{"formula": "Hf3N4", "sg": "#12", "xc": "r2SCAN", "static dielectric constant": 42.9, "observed": "Hf3N4 (amorphous): static permittivity = 30 (film, grown by atomic layer deposition)"}
{"formula": "CsNaSe", "sg": "#129", "xc": "PBEsol", "static dielectric constant": 9.1}
{"formula": "Ra2AsPH2", "sg": "#6", "xc": "PBEsol", "remark": "doubtful", "static dielectric constant": 16.1}
{"formula": "ZrO2", "sg": "#61", "case": "lattice fixed to that of SnO2", "xc": "PBEsol", "static dielectric constant": 20.8, "observed": "unstrained ZrO2 (tetragonal, P42/nmc): static permittivity = 26 (ceramic, 298 K, at 100 kHz)"}
{"formula": "PbSi4O9", "sg": "#5", "xc": "PBEsol", "static dielectric constant": 12.9}
{"formula": "CaHN", "sg": "Pnma", "xc": "PBEsol", "static dielectric constant": 32.1}
{"formula": "Bi2Se3", "sg": "#167", "case": "lattice fixed to that of Bi2S3", "xc": "r²SCAN+D4", "remark": "doubtful", "static dielectric constant": 41.0, "observed": "unstrained Bi2Se3 (rhombohedral tetradymite, R-3m): static permittivity = 113 (in the basal plane)"}
{"formula": "CsKAg2O4", "sg": "#5", "xc": "r²SCAN+D3(BJ)", "static dielectric constant": 6.6}
{"formula": "Rb2CaMgAs2", "sg": "#115", "xc": "N12", "remark": "doubtful", "static dielectric constant": 12.4}
{"formula": "LiClF2", "sg": "#166", "xc": "PBEsol", "remark": "doubtful: two programs disagree under PBEsol", "static dielectric constant": 17.5}
{"formula": "α-V2O5", "sg": "Pmmn", "xc": "r²SCAN+D3(BJ)", "static dielectric constant": 17.5, "observed": "static permittivity = 14"}
{"formula": "KAgO2", "sg": "#15", "case": "under biaxial strain of +0.5% in the (001) plane", "xc": "PBEsol", "static dielectric constant": 6.4}